crystal & space group & system & functional & remark & formation enthalpy [eV/atom] & measured \\
\hline
epsilon-dititanium nitride & P42/mnm, #136 & - & PBEsol & - & -1.49 & formation enthalpy -1.373 eV/atom (handbook value quoted as experimental) \\
SnPt3S2Se6 & P2/m, #10 & 2D form, thickness 1 layer & PET-OMat-S (machine-learned potential) & doubtful: it includes the strain energy of another functional's geometry & -0.38 & - \\
NaTl-type LiZn & Fd-3m & - & r²SCAN & doubtful: it includes the strain energy of another functional's geometry & -0.21 & - \\
monoclinic indium digermanate & - & - & PBEsol+D3(BJ) & doubtful: it includes the strain energy of another functional's geometry & -1.70 & - \\
ordered Ta0.5Nb0.5N & P-6m2, #187 & - & SevenNet-l3i5 (machine-learned potential) & - & -1.15 & - \\
Ti4PdPt3SnSi3 & R3m, #160 & - & AM05 & doubtful: it includes the strain energy of another functional's geometry & -0.82 & - \\
InGaZnO4 & R3m & - & r²SCAN & - & -1.88 & - \\
Al3In2BN6 & P1, #1 & - & r²SCAN & doubtful: it includes the strain energy of another functional's geometry & -0.92 & - \\